First-principles data

compound; space group; case; measured; functional; remark; result
Pt3CoSi8; Cmmm; -; -; DFT-PBEsol; -; density of states within about 0.4 eV of the Fermi level 0.186 states/eV per atom
W3Ti2; R-3m; -; -; DFT-r2SCAN; -; phonon-limited resistivity at 300 K 28.0 μΩ cm
MnCoF6; R-3; -; -; DFT-PBEsol; "not the ground state; without LO-TO splitting"; highest zone-center phonon frequency 556 cm-1
AlAs; -; under biaxial strain of +0.5% in the (111) plane; unstrained AlAs (F-43m): volume = 22.67 Å³/atom (diffraction); DFT-r2SCAN; -; volume 23.0 Å³/atom
MoW3O8; Pm-3m; -; -; DFT-HSE06; -; formation energy -1.72 eV/atom
Ga2Cu3Y; Cmmm; -; -; DFT-PBEsol; -; "longitudinal speed of sound in a polycrystal 5.103 km/s; transverse speed of sound in a polycrystal 2.818 km/s; elastic Debye temperature 377.5 K"
Ga2AlNP2; Imm2; -2% biaxial strain in the (001) plane; -; DFT-HSE06; -; computed band gap 0.99 eV
PrCoSi; P4/nmm; -; -; PBEsol+DMFT; -; "largest lasting moment of a d shell in the paramagnet 0.288 μB; largest instantaneous moment of a d shell 1.408 μB; mass enhancement of the quasiparticles 1.439"
Si3GeO8; R-3; -; -; PET-OMat-S (machine-learned potential); -; volume 7.9 Å³/atom
MgGeZn2S4; Pmm2; -; -; DFT (LDA); -; formation energy -0.72 eV/atom
Zn4HgSTe4; R3m; -; -; DFT-r2SCAN; -; "lattice constant a 4.287 Å; lattice constant c 52.76 Å; density 5.960 g/cm³; mean distance to the nearest neighbour 2.577 Å; shortest distance from Te to its first shell of neighbours 2.630 Å; longest distance from Te to its first shell of neighbours 2.780 Å"
TiSn2S5Se; Cm; -; -; RS-DDH; -; computed smallest direct gap 1.201 eV
WO2Cl2; Pmc2_1; under biaxial strain of -3% in the (100) plane; unstrained WO2Cl2 (Cc): band gap = 2.8 eV (UV-vis diffuse reflectance); DFT-HSE06; -; computed band gap 2.53 eV
SnHfS2Te2; P3m1; +3% uniaxial deformation along [11-20], cell otherwise fixed; -; r2SCAN+D3(BJ); -; lowest optical phonon at the zone centre (negative if imaginary) 15.00 cm⁻¹
1T-HfSe2; -; sheared by +1.8% between the [1-100] and [11-20] axes; -; vdW-DF3-opt1; -; "energy relative to the unstrained cell 1.201 meV/atom; shear stress 0.867 GPa"
Ta2WRu; F-43m; -; -; DFT-r2SCAN; -; volume 16.2 Å³/atom
TePI; P3m1; at the lattice parameters of TeAsI; -; r2SCAN+D3(BJ); -; "mean distance to the nearest neighbour 2.820 Å; mean distance from the P site to its 6 nearest neighbours 2.861 Å"
Ba2CuAgCd2S5; Cm; +2.25% biaxial strain in the (001) plane, other dimensions held; -; GW (G0W0@r2SCAN); -; computed band gap 1.70 eV
Al3GaN4; P3m1; at a pressure of 15 GPa; -; DFT-PBEsol; -; "lowest optical phonon at the zone centre (negative if imaginary) 128.7 cm⁻¹; mean lattice thermal conductivity at 300 K 180.3 W/(m K); lattice thermal conductivity across the c axis at 300 K 221.7 W/(m K); lattice thermal conductivity along the c axis at 300 K 97.51 W/(m K); mean lattice thermal conductivity at 300 K with a single isotope of each element 188.8 W/(m K)"
VSi2C3; P3m1; -; -; MS1; -; "density of states within about 0.2 eV of the Fermi level 0.170 states/eV per atom; spin polarisation near the Fermi level 74.80 %; largest spin moment on one atom 0.948 μB"
TiHfS4; P-3m1; under biaxial strain of +2.4% in the (0001) plane; -; r2SCAN0; -; computed smallest direct gap 2.008 eV
Au2Ag4Y4CaSr; Imm2; -; -; optB88-vdW; -; volume 24.1 Å³/atom
SrGa3Si; I4mm; -; -; DFT-PBEsol; -; bulk modulus 62 GPa
SnY4N2S; P-6m2; -; -; DFT-PBEsol; -; "lowest optical phonon at the zone centre (negative if imaginary) 69.99 cm⁻¹; resistivity from phonons at 300 K (in the basal plane) 17.58 μΩ cm; resistivity from phonons at 300 K (along c) 287.3 μΩ cm; electron-phonon coupling constant λ 0.269; electrons' mean free path at 300 K 8.685 nm"
Ta4AlGe; I422; -; -; DFT-r2SCAN; -; computed band gap 0.00 eV
AlHgSeBr; Cm; -; -; mTASK; doubtful; mean electron effective mass 0.38 m_e
Al2InP2Sb; Imm2; -; -; DFT-PBEsol; -; "transverse speed of sound in a polycrystal 2.933 km/s; elastic Debye temperature 335.2 K"
Sn4Te4SeS; P2/m; -; -; DFT (LDA); doubtful: it includes the strain energy of another functional's geometry; formation energy -0.26 eV/atom
Al2CuAgSe4; I-42m; -; -; PET-OMAD-S (machine-learned potential); -; formation energy -0.56 eV/atom
PtNaCsH2; R3m; -; -; DFT-PBEsol; doubtful: two programs disagree under PBEsol; hole mass (harmonic mean over directions) 7.265 m_e
CaFeCoP2; I-4m2; -; -; PBEsol+DMFT; -; "largest lasting moment of a d shell in the paramagnet 0.268 μB; largest instantaneous moment of a d shell 1.679 μB; mass enhancement of the quasiparticles 1.320"
RhVTa2; P4/mmm; -; -; PET-OMat-S (machine-learned potential); -; volume 15.9 Å³/atom